DFT results

We ran HSE06 hybrid DFT on HfW3 in P4/mmm and found that its average DOS within approximately ±0.2 eV of the Fermi level is 0.724 states/eV per atom and its average Fermi velocity is 6.146 10⁵ m/s.
When rock-salt ScS in Fm-3m (-2.25% uniaxial strain along [001]) is calculated with HSE06 hybrid DFT, the calculated bandgap is 0.00 eV. Experimentally, unstrained ScS (Fm-3m) has a band gap of 0 eV (a metal, no gap).
We ran MACE-MPA-0 (machine-learned potential) on HfNbCGa in P6_3mc and found that its enthalpy of formation is -0.66 eV atom⁻¹.
When K2MnCl4Br2 in I4/mmm (under biaxial strain of -1.2% in the (001) plane) is calculated with DFT (PBEsol), the lowest zone-centre optic mode frequency (negative when imaginary) is -27.78 cm-1.
We ran r2SCAN meta-GGA on Mn2CoNi in I-4m2 (remark: doubtful: it relaxed to a cell whose proportions differ from the given one's by over 8%) and found that its V/N is 12.4 Å^3/atom.
When PbZn3S3Te in P3m1 (on the lattice of HgZn3S3Te) is calculated with GW (G0W0 from HSE06), the calculated bandgap is 1.46 eV.
We ran r2SCAN meta-GGA on beta-magnesium silver antimonide in P4/nmm ((100) biaxial strain, ε∥ = +2.25%, ε⊥ = 0) and found that its lowest zone-centre optic mode frequency (negative when imaginary) is 29.19 cm-1.
We ran SCAN on Ba3CaRu2O9 in P-3m1 and found that its average DOS within approximately ±0.4 eV of the Fermi level is 0.618 states/eV per atom.
When ω-titanium is calculated with HSE06 hybrid DFT (remark: without LO-TO splitting), the highest optical phonon frequency at Γ is 251 cm-1.
When SrLaPd2Sb2 in P-3m1 is calculated with PBEsol+U, the average DOS within approximately ±0.2 eV of the Fermi level is 0.393 states/eV per atom.
We ran DFT (PBEsol) on AgBSe2 in I-42d and found that its enthalpy of formation is -0.06 eV atom⁻¹.
We ran EV93 on BaSrZrS4 in P2_1/m and found that its electron effective mass is 0.86 mₑ.